When tetragonal CuAg$_2$AsTe$_4$ (space group I$\bar{4}$, no. 82) is calculated with HISS (remark: doubtful), the calculated minimum direct band gap is 0.566 eV. We ran B3LYP on rhombohedral In₃GaAlN₅ (space group R3m, No. 160) ((101̄0) biaxial strain, ε = -1.5%) and found that its calculated minimum direct band gap is 1.638 eV, its strain energy E$_s$ is 5.874 meV/atom and its mean in-plane stress (negative in compression) is -4.536 GPa. When Pb4S2SeTe (space group C2/m) is calculated with CAM-B3LYP, the calculated minimum direct band gap is 3.277 eV. We ran DD-RSH-CAM on orthorhombic InTaO$_4$ (indium orthotantalate) (space group Cmmm, no. 65) (+2% uniaxial strain along [100], other dimensions held) and found that its calculated minimum direct band gap is 4.878 eV. When trigonal Pt$_3$HfS$_8$ (space group P$\bar{3}$m1, no. 164) is calculated with DFT-LDA, the calculated minimum direct band gap is 0.910 eV. We ran optB88-vdW on trigonal Zr$_2$HfBa$_3$O$_9$ (space group P$\bar{3}$m1, no. 164) (+3.38% shear strain between [0001] and [11-20]) and found that its calculated minimum direct band gap is 3.447 eV. When rhombohedral BaB$_2$GeO$_6$ (space group R$\bar{3}$, no. 148) (+0.75% uniaxial strain along [0001]) is calculated with HSE06 hybrid DFT, the calculated minimum direct band gap is 6.449 eV. When rhombohedral ZnSnSe$_2$ (space group R3m, no. 160) is calculated with r²SCAN+rVV10, the calculated minimum direct band gap is 0.796 eV. When CaIrO3-type magnesium metagermanate (+1% biaxial strain in the (100) plane) is calculated with DFT-LDA, the calculated minimum direct band gap is 2.724 eV. In experiments on unstrained MgGeO3 (Pbca), the optical gap is 5.68 eV (polycrystal, 295 K, diffuse reflectance). When rhombohedral PbSrSe$_2$ (space group R$\bar{3}$m, no. 166) (on the lattice of BaPbSe2) is calculated with RS-DDH, the calculated minimum direct band gap is 2.120 eV. We ran DD-RSH-CAM on monoclinic yttrium(III) oxide (+1.5% uniaxial strain along [100]) and found that its calculated minimum direct band gap is 7.287 eV. When unstrained Y2O3 (Ia-3) is measured, the optical gap is 5.61 eV (polycrystal, Tauc analysis of the UV absorption edge). We ran sX-LDA on zinc-blende ZnSe (+1.12% shear strain between [110] and [001]) and found that its calculated minimum direct band gap is 2.267 eV. As measured, unstrained ZnSe (F-43m) has a band gap of 2.82 eV. When triclinic YPSe$_4$ (space group P$\bar{1}$, no. 2) is calculated with HSE06+D3, the calculated minimum direct band gap is 2.281 eV. We ran HSE06 hybrid DFT on orthorhombic Sn$_2$HfGeO$_8$ (space group Pmmm, no. 47) and found that its calculated minimum direct band gap is 3.104 eV. We ran GFN1-xTB (tight binding) on orthorhombic InB$_4$N$_5$ (space group Imm2, no. 44) (at 4.5 GPa) (remark: doubtful: it relaxed to a cell whose proportions differ from the given one's by over 8%) and found that its calculated minimum direct band gap is 0.171 eV. We ran HSE06 hybrid DFT on trigonal Al$_3$Ga$_2$InSb$_6$ (space group P3m1, no. 156) and found that its calculated minimum direct band gap is 0.767 eV and its hole conductivity effective mass (directional harmonic mean) is 0.164 m_e. We ran HSE06 hybrid DFT on monoclinic BiBr$_3$ (bismuth tribromide) (space group C2/m, no. 12) (+0.5% biaxial strain in the (001) plane) and found that its calculated minimum direct band gap is 3.477 eV. We ran WC on rhombohedral Al$_2$CaP$_2$ (space group R$\bar{3}$m, no. 166) (remark: doubtful: the gap is so narrow that the bands may be crossed or inverted) and found that its calculated minimum direct band gap is 1.634 eV. We ran TASK on monoclinic ZnHg$_2$CdS$_4$ (space group Cm, no. 8) (-1.5% uniaxial strain along [100], other dimensions held) and found that its calculated minimum direct band gap is 1.493 eV. We ran r2SCAN meta-GGA on orthorhombic lanthanum indium oxide (space group Pnma, no. 62) (-1.5% uniaxial strain along [100]) and found that its calculated minimum direct band gap is 3.518 eV. When monoclinic AlSc$_2$Y$_3$N$_6$ (space group C2/m, no. 12) is calculated with HSE06 hybrid DFT, the calculated minimum direct band gap is 1.286 eV. We ran DFT (PBEsol) on cubic KLiSO$_4$ (lithium potassium sulphate) (space group F$\bar{4}$3m, no. 216) and found that its calculated minimum direct band gap is 4.896 eV. We ran evGW@r²SCAN on cubic MgTe (magnesium telluride) (space group F$\bar{4}$3m, no. 216) (+2% uniaxial strain along [001]) and found that its calculated minimum direct band gap is 4.368 eV. Measurements on unstrained MgTe (F-43m) find a band gap of 3.5 eV (quoted in the Experimental column of Table 1). We ran HSE06 hybrid DFT on tetragonal CdPb$_4$S$_5$ (space group I4, no. 79) and found that its calculated minimum direct band gap is 1.562 eV.